Simulation summary

At the PBE+U level, Li4Mn3O8 (R-3m, No. 166) shows a calculated gap between filled and empty bands at the mesh's k-points, which can be wider than the band gap (0 if under 0.1 eV) of 1.38 eV. According to MACE-MPA-0 (machine-learned potential), InAlSb2 (R3m) (+0.75% biaxial strain in the (0001) plane) has an energy relative to the unstrained cell of 1.036 meV/atom and a mean in-plane stress, positive in tension of 0.663 GPa. At the PBE level, CsKCr4As4 (C2/m, No. 12) (at p = 2 GPa) shows a volume of 20.3 Å³/atom. When FeSi (phase not stated) is measured, the saturation moment per atom is 0.1 μB (5 K, disordered alloy, per Fe atom, magnetisation measurements). At the LDA level, iron monosilicide (Fm-3m, No. 225) (remark: not the ground state) shows a net magnetic moment of 0.52 μB/atom. Experimentally, LuAuSn (F-43m) has a volume of 23.58 Å³/atom (diffraction). At the MACE-MPA-0 (machine-learned potential) level, LuAuSn (P6_3mc, No. 186) shows a volume of 23.0 Å³/atom. Measurements on GeTe (Fm-3m) find a volume of 26.81 Å³/atom (diffraction). At the CHGNet 0.3.0 (machine-learned potential) level, germanium telluride (P6_3mc, No. 186) shows a volume of 33.5 Å³/atom. At the PET-OMAD-S+D3(BJ) (machine-learned potential) level, GaIn2AsSb2 (Imm2, No. 44) shows a bulk modulus of 52 GPa. At the r2SCAN level, hexagonal yttrium orthoaluminate (P6_3/mmc, No. 194) (uniaxial strain ε = -0.8% along [1-100]) shows a calculated band gap of 4.39 eV. According to r2SCAN, YTaSe4 (Cmc2_1, No. 36) (at p = 1.5 GPa) (remark: doubtful: it relaxed to a cell whose proportions differ from the given one's by over 8%) has a volume of 26.9 Å³/atom. At the LDA level, NiRu (Pmm2) (on the lattice of NiFe) shows a density of states within about 0.2 eV of the Fermi level of 1.056 states/eV per atom. According to LDA, MoReSe4 (P-6m2, No. 187) (at p = 4.5 GPa) has a density of states within about 0.2 eV of the Fermi level of 0.509 states/eV per atom. At the PBE+D3(BJ) level, AgAuClI (Pmm2, No. 25) shows a formation energy of -0.19 eV/atom.